Computed values

* Sn3VO5 in Pmmn: r2SCAN+U+rVV10 (remark: the magnetic order is undecided) largest atomic moment 1.55 μB, magnetisation 0.00 T, size of the spin polarisation at Fermi level 0.00 %, lead of parallel spins over the best other order 0.0 meV per magnetic atom
* TiMnRu2 in Fm-3m: DFT-r2SCAN largest atomic moment 3.56 μB, magnetisation 0.00 T, size of the spin polarisation at Fermi level 0.00 %, lead of parallel spins over the best other order -42.7 meV per magnetic atom
* CeTiGe2 in P4/mmm: DFT-r2SCAN largest atomic moment 1.01 μB, magnetisation 0.00 T, size of the spin polarisation at Fermi level 0.00 %, lead of parallel spins over the best other order -6 meV per magnetic atom
* Mn5FeCo4 in P4/mmm: DFT-r2SCAN (remark: the magnetic order is undecided) largest atomic moment 3.22 μB, magnetisation 1.78 T, size of the spin polarisation at Fermi level 65 %, lead of parallel spins over the best other order -1 meV per magnetic atom
* Ti4CoIr in P4/mmm: DFT-r2SCAN (remark: the magnetic order is undecided) largest atomic moment 1.29 μB, magnetisation 0.00 T, size of the spin polarisation at Fermi level 0.00 %, lead of parallel spins over the best other order 0.0 meV per magnetic atom
* Mo3CrC3 in Pmn21: DFT-r2SCAN largest atomic moment 1.83 μB, magnetisation 0.00 T, size of the spin polarisation at Fermi level 0.00 %
* LiV7As8 in C2/m: DFT-r2SCAN largest atomic moment 1.69 μB, magnetisation 0.08 T, size of the spin polarisation at Fermi level 12 %, lead of parallel spins over the best other order -30.7 meV per magnetic atom
* ZrRu2O5 in Pmn2_1: DFT-r2SCAN (remark: the magnetic order is undecided) largest atomic moment 1.01 μB, magnetisation 0.05 T, size of the spin polarisation at Fermi level 20 %
* Rb7Mn2I11 in C2/c: r2SCAN+U+rVV10 (remark: the magnetic order is undecided) largest atomic moment 4.65 μB, magnetisation 0.00 T, lead of parallel spins over the best other order 0.0 meV per magnetic atom
* FeCo3Ni3B3 in P6_3mc: DFT-r2SCAN largest atomic moment 2.10 μB, magnetisation 0.79 T, size of the spin polarisation at Fermi level 12 %, lead of parallel spins over the best other order 69 meV per magnetic atom
* Cu3FeSc4O9 in P-6m2: r2SCAN+U largest atomic moment 3.77 μB, magnetisation 0.00 T, lead of parallel spins over the best other order -251 meV per magnetic atom
* MnNbP2O6 in P-6c2: r2SCAN+U+rVV10 (remark: the magnetic order is undecided) largest atomic moment 4.30 μB, magnetisation 0.00 T
* TiSn3Sb5 in P4/m: r2SCAN+rVV10 (remark: the magnetic order is undecided) largest atomic moment 0.43 μB, magnetisation 0.01 T, size of the spin polarisation at Fermi level 6 %, lead of parallel spins over the best other order 1 meV per magnetic atom
* RbCo5Ti5F36 in P-1: r2SCAN+U largest atomic moment 3.13 μB, magnetisation 0.00 T, lead of parallel spins over the best other order -46 meV per magnetic atom
* Ba2RuO6 in Cmcm: DFT-r2SCAN largest atomic moment 1.04 μB, magnetisation 0.00 T, size of the spin polarisation at Fermi level 0.00 %, lead of parallel spins over the best other order -27 meV per magnetic atom
* LaRuF7 in P2_1/c: r2SCAN+rVV10 largest atomic moment 1.13 μB, magnetisation 0.00 T
* Fe6BeGa in P4/mmm: DFT-PBEsol largest atomic moment 2.38 μB, magnetisation 1.59 T, size of the spin polarisation at Fermi level 12 %, lead of parallel spins over the best other order 7 meV per magnetic atom
* La6Gd2O11 in P6_3/mmc: DFT-r2SCAN largest atomic moment 6.90 μB, magnetisation 0.00 T, lead of parallel spins over the best other order -36 meV per magnetic atom
* CaScVO4 in Pnma: DFT-r2SCAN largest atomic moment 1.47 μB, magnetisation 0.00 T, lead of parallel spins over the best other order -37 meV per magnetic atom
* Cu2MnHfS4 in C2/c: r2SCAN+rVV10 largest atomic moment 4.26 μB, magnetisation 0.00 T, lead of parallel spins over the best other order -22.8 meV per magnetic atom
* 9R-BaRuO3 in R-3m: DFT-r2SCAN (remark: the magnetic order is undecided) largest atomic moment 0.87 μB, magnetisation 0.11 T, size of the spin polarisation at Fermi level 93 %; vs lab value: BaRuO3 (3C cubic perovskite, Pm-3m): saturation moment per atom 0.16 μB
* Mg2MnSnO6 in Ibca: r2SCAN+U+rVV10 largest atomic moment 2.70 μB, magnetisation 0.00 T, lead of parallel spins over the best other order -2 meV per magnetic atom
* CrTiO4 in I4_1md: r2SCAN+U largest atomic moment 1.84 μB, lead of parallel spins over the best other order 23.8 meV per magnetic atom
* K2Na2VMo3O12 in P4mm: DFT-r2SCAN largest atomic moment 0.37 μB, magnetisation 0.00 T, size of the spin polarisation at Fermi level 0.00 %, lead of parallel spins over the best other order -5 meV per magnetic atom
* ZrMo2O5 in C2: DFT-r2SCAN largest atomic moment 0.28 μB, magnetisation 0.00 T, size of the spin polarisation at Fermi level 8 %
* CaCu3HfTc3O12 in R-3: DFT-HSE06 largest atomic moment 1.71 μB, magnetisation 0.32 T
* Zr2Mo6N3 in Pmma: DFT-r2SCAN largest atomic moment 0.88 μB, magnetisation 0.00 T, size of the spin polarisation at Fermi level 0.00 %, lead of parallel spins over the best other order -52 meV per magnetic atom
* MnIrSi in Pnma: DFT-r2SCAN largest atomic moment 3.86 μB, magnetisation 0.00 T, size of the spin polarisation at Fermi level 0.00 %, lead of parallel spins over the best other order -24 meV per magnetic atom; vs lab value: ordered moment 3.8 μB (for Mn, non-collinear cycloidal magnetic structure, neutron scattering)
* Sr3VO5 in I4/mcm: DFT-HSE06 (remark: the magnetic order is undecided) largest atomic moment 0.75 μB, magnetisation 0.09 T, lead of parallel spins over the best other order 0.0 meV per magnetic atom
* Fe6TeO12 in R-3: DFT-r2SCAN largest atomic moment 3.64 μB, magnetisation 0.00 T, lead of parallel spins over the best other order -274 meV per magnetic atom
* Ba2O in P3m1: DFT-r2SCAN largest atomic moment 0.08 μB, magnetisation 0.00 T, size of the spin polarisation at Fermi level 77 %, lead of parallel spins over the best other order 38 meV per magnetic atom
* CoHfS3 in P-3m1: HSE06+D3 (remark: the magnetic order is undecided) largest atomic moment 2.37 μB, magnetisation 0.00 T